DFT results

[rMS-RPBEl] tetragonal NbPd2 (I4/mmm): volume = 15.8 Å^3/atom
[GGA-PBEsol] monoclinic Zn6Se5O (Pm): volume = 20.3 Å^3/atom
[RPA@r2SCAN] MgIn2SiO6 (R3): formation enthalpy = -2.39 eV per atom
[GGA-PBEsol] monoclinic CdHg2In3Sb3O3 (Cm): softest optical mode frequency at q = 0 (negative if unstable) = 25.56 cm^-1
[PET-OMAD-S (machine-learned potential)] TiAl3N4 (Pm-3m): bulk modulus = 258 GPa
[r²SCAN] cubic MgAgPtZn (F-43m): volume = 15.6 Å^3/atom
[LAK] Ga4BP4Sb (R3m), at 3 GPa: near-Fermi-level density of states (DOS, window half-width ≈ 0.2 eV) = 0.091 states/eV per atom
[GGA-PBEsol] orthorhombic LuPdAs (Pnma): formation enthalpy = -1.18 eV per atom
[DFT-LDA] tetragonal LiY2AuO2Te2 (P-4m2): m_e* = 0.80 m₀
[HSE] rhombohedral LuCoH6 (R-3m), same cell size and shape as LaCoH6: calculated energy gap = 2.64 eV
[PET-OMat-S (machine-learned potential)] hexagonal LaSH (P-6m2): volume = 18.4 Å^3/atom
[r²SCAN] monoclinic Hf2Se3Te (Cm), external pressure of 2 GPa (remark: doubtful: the gap is so narrow that the bands may be crossed or inverted): calculated E_g^dir = 0.161 eV
[GGA-PBEsol] Sc2HfGa (P4/mmm): elastic stiffness coefficient c13 = 71.31 GPa, elastic stiffness coefficient c33 = 111.1 GPa, elastic stiffness coefficient c44 = 83.89 GPa, ħω_p (directional average) = 3.746 eV, unscreened plasma energy in the basal plane = 4.102 eV, unscreened plasma frequency along c = 2.908 eV
[GGA-PBEsol] Cu2TiTe3 (Imm2): G_VRH = 7.97 GPa, Young's modulus (Voigt–Reuss–Hill average) = 22.90 GPa, Poisson's ratio from the Hill-averaged bulk and shear moduli = 0.437, polycrystalline P-wave velocity = 3.478 km/s, transverse sound velocity v_t of the polycrystalline aggregate = 1.166 km/s, Debye temperature Θ_D from the average sound velocity = 132.7 K
[DFT-LDA] Na2BiOF5 (I4mm) (remark: doubtful): directionally averaged hole effective mass (harmonic mean) = 3.240 m₀
[HSE] tetragonal Y4Au3Cd (P4/mmm): volume = 23.9 Å^3/atom
[r²SCAN] tetragonal LaAgZnGa2 (I-4m2): formation enthalpy = -0.53 eV per atom
[HSE] rhombohedral Nb2Ru3Co (R-3m): near-Fermi-level density of states (DOS, window half-width ≈ 0.2 eV) = 0.869 states/eV per atom, G_VRH = 103.9 GPa, Young's modulus (Voigt–Reuss–Hill average) = 277.7 GPa, elastic stiffness coefficient c11 = 426.8 GPa, elastic stiffness coefficient c12 = 251.8 GPa, elastic stiffness coefficient c13 = 182.4 GPa
[N12-SX] orthorhombic Sb4Se3 (Pnma), external pressure of 2 GPa: calculated E_g^dir = 1.323 eV
[r2SCAN+D3(BJ)] orthorhombic K3CuO2 (Ibam): formation enthalpy = -1.14 eV per atom
[MS-PBEl] tetragonal VGeO4 (I-4), -3% uniaxial deformation along [001], cell otherwise fixed: maximum site-projected spin moment = 0.949 μB
[GGA-PBEsol] hexagonal Ta3W2N5 (P-6m2): elastic stiffness coefficient c33 = 757.3 GPa, elastic stiffness coefficient c44 = 157.9 GPa, Poisson's ratio from the Hill-averaged bulk and shear moduli = 0.275, polycrystalline P-wave velocity = 6.419 km/s, transverse sound velocity v_t of the polycrystalline aggregate = 3.574 km/s, Debye temperature Θ_D from the average sound velocity = 542.9 K
[GGA-PBEsol] ScNiAl2 (Cmcm): near-Fermi-level density of states (DOS, window half-width ≈ 0.2 eV) = 0.432 states/eV per atom, G_VRH = 68.67 GPa, Young's modulus (Voigt–Reuss–Hill average) = 171.3 GPa, Poisson's ratio from the Hill-averaged bulk and shear moduli = 0.248, polycrystalline P-wave velocity = 6.983 km/s, transverse sound velocity v_t of the polycrystalline aggregate = 4.045 km/s
[r²SCAN] rhombohedral Na2PbSe2O8 (R-3m): m_e* = 0.57 m₀
[vdW-DF-cx] orthorhombic MgCd2ZnTe4 (Pmm2): directionally averaged hole effective mass (harmonic mean) = 0.244 m₀
[GGA-PBEsol] cubic MgZn3Se4 (P-43m): formation enthalpy = -0.79 eV per atom
[GGA-PBEsol] monoclinic La2AgAuIn2Ga4 (C2), -0.8% isotropic strain within the (001) plane: near-Fermi-level density of states (DOS, window half-width ≈ 0.2 eV) = 0.306 states/eV per atom, strain energy per atom = 1.310 meV atom⁻¹, average in-plane stress (tensile positive) = -1.281 GPa
[DFT-LDA] trigonal KPS2 (P-3m1) (remark: without LO-TO splitting): ω_max(Γ) = 372 cm^-1
[DFT-LDA] rhombohedral KNbO3 (R3m), +4.5% uniaxial strain along [11-20]: volume = 12.7 Å^3/atom; vs experiment: unstrained KNbO3 (P4mm): volume = 12.98 Å³/atom (diffraction)
[PET-OMat-S (machine-learned potential)] tetragonal WMoSi4 (P4/nmm): elastic stiffness coefficient c44 = 168.7 GPa, Poisson's ratio from the Hill-averaged bulk and shear moduli = 0.192, polycrystalline P-wave velocity = 7.304 km/s, transverse sound velocity v_t of the polycrystalline aggregate = 4.509 km/s, Debye temperature Θ_D from the average sound velocity = 620.0 K
[GGA-PBEsol] orthorhombic Ti2VMoN2 (Imm2): near-Fermi-level density of states (DOS, window half-width ≈ 0.2 eV) = 0.737 states/eV per atom, G_VRH = 99.27 GPa, Young's modulus (Voigt–Reuss–Hill average) = 257.7 GPa, ħω_p (directional average) = 2.971 eV, (ρλ)_avg over directions = 14.90 10⁻¹⁶ Ω m², Poisson's ratio from the Hill-averaged bulk and shear moduli = 0.298
[WC] rhombohedral SnGe5Si2 (R3m): volume = 24.1 Å^3/atom